Cs2HgSe2 (Pbam)
functional: vdW-DF3-opt2
volume: 40 Å³/atom
experiment: volume = 39.83 Å³/atom (100 K, diffraction)

Ga4SnS7 (Pc), at the r2SCAN geometry
functional: PBE0
calculated least direct gap: 4.14 eV
experiment: band gap = 3.1 eV (monoclinic)

HoFeO3 (Pnma)
functional: revPBE+D3
lattice constant a: 5.625 Å
lattice constant b: 7.584 Å
lattice constant c: 5.236 Å
experiment: a = 5.591, b = 7.602, c = 5.278 Å (diffraction, on the paper's own axes)

full-Heusler Co2MnSn
functional: HSE06 hybrid DFT
formation energy: -0.2 eV/atom
experiment: formation enthalpy = -0.162 eV per atom (give or take 0.029, at 298 K, by direct synthesis calorimetry)

cochromite (CoCr2O4)
functional: PBEsol+U
remark: on the crystal relaxed again in that, with a U of 3.32 eV on Co and 2.8 eV on Cr
electronic permittivity: 6.08

Mg2Si (Fm-3m)
functional: r2SCAN+rVV10
lattice constant a: 6.327 Å
experiment: a = 6.39 Å (β, cubic, precipitate phase in Al-Mg-Si alloys)

Bi12SiO20 (I23)
functional: revTPSS
elastic constant C33: 127 GPa
elastic constant C44: 25.9 GPa
elastic constant C66: 25.9 GPa
experiment: C44 = 24.7 GPa (cubic, single crystal, 298 K)

FeTe2O5Br (P2_1/c)
functional: GGA-PBE
spin moment of Fe: 3.64 μB
experiment: ordered moment = 4.02 μB (single crystal, for Fe, amplitude of incommensurate modulated moment, combined 1.8 K and 5 K data, neutron diffraction)